Simulation summary

1. NiPtGeSi [Pm], at 10 GPa: GGA-PBE cell volume per atom 13.8 Å³/atom
2. Al3GaIn2N6 [P3m1]: GGA-PBE cell volume per atom 12.6 Å³/atom
3. ordered Hf0.25Ti0.75O2 [C222]: GGA-PBEsol cell volume per atom 12.0 Å³/atom
4. fcc silver: EAM (force field) cell volume per atom 17.1 Å³/atom [experiment: volume 17.06 Å³/atom (diffraction)]
5. γ-Nb4N3 [I4/mmm], -1.2% biaxial strain in the (001) plane: GGA-PBEsol cell volume per atom 11.4 Å³/atom
6. ordered BaZr0.5Ti0.5S3 [P-3m1], -3.6% biaxial strain in the (11-20) plane: GGA-PBEsol cell volume per atom 22.2 Å³/atom
7. ilmenite-type magnesium metastannate [R-3]: PBE+D3(BJ) cell volume per atom 11.7 Å³/atom
8. Ruddlesden-Popper Sr2ZrO4 [I4/mmm], +0.5% uniaxial strain along [110]: SevenNet-l3i5 (machine-learned potential) cell volume per atom 16.0 Å³/atom
9. Zn4As3 [R-3m]: PET-OMat-S (machine-learned potential) (remark: doubtful: it relaxed to a cell whose proportions differ from the given one's by over 8%) cell volume per atom 18.6 Å³/atom
10. delta′-niobium nitride [P63/mmc], +2.4% uniaxial strain along [0001]: PET-MAD-S 1.6 (machine-learned potential) cell volume per atom 10.9 Å³/atom [experiment: unstrained NbN (P63/mmc): volume 10.55 Å³/atom (diffraction)]
11. ordered Ga0.25Al0.75P0.5As0.5 [P3m1]: r²SCAN+D3(BJ) cell volume per atom 21.5 Å³/atom
12. NiCo3Si8 [R-3m], -2% biaxial strain in the (10-10) plane: GGA-PBE cell volume per atom 12.6 Å³/atom
13. hexagonal cadmium selenide, +2% uniaxial strain along [0001]: rev-vdW-DF2 cell volume per atom 30.0 Å³/atom [experiment: unstrained CdSe (P63mc): volume 28.05 Å³/atom (diffraction)]
14. Zr3Ti5Si8 [Pmm2], at 2 GPa: GGA-PBE cell volume per atom 15.9 Å³/atom
15. ordered Zr0.5Ti0.5TaSi2 [Pmm2], +1.5% uniaxial strain along [010]: MACE-MPA-0 (machine-learned potential) cell volume per atom 16.0 Å³/atom
16. Sn2CSi5 [Cmm2]: PET-OMat-S (machine-learned potential) cell volume per atom 20.7 Å³/atom
17. MgZnO2 [P3m1], -1.2% biaxial strain in the (0001) plane: AM05 cell volume per atom 11.9 Å³/atom
18. ordered Cd0.75Zn0.25S [P-43m]: r²SCAN cell volume per atom 23.7 Å³/atom
19. ordered SrZr0.5Ti0.5O3 [P4/mmm], P4/mmm order with 67% unlike pairs: GGA-PBEsol cell volume per atom 12.9 Å³/atom
20. Tm (thulium) [P63/mmc]: r²SCAN cell volume per atom 32.9 Å³/atom [experiment: volume 30.10 Å³/atom (diffraction)]
21. Ga3PtPr [I-4m2]: GGA-PBEsol cell volume per atom 18.4 Å³/atom
22. NbBiSe4 [P-6m2]: DFT-LDA cell volume per atom 23.2 Å³/atom
23. ordered Sn0.5Si0.5O2 [Cmmm]: GGA-PBEsol cell volume per atom 10.0 Å³/atom
24. Na2AgI3 [P-3m1], -0.8% biaxial strain in the (0001) plane: GGA-PBEsol cell volume per atom 30.4 Å³/atom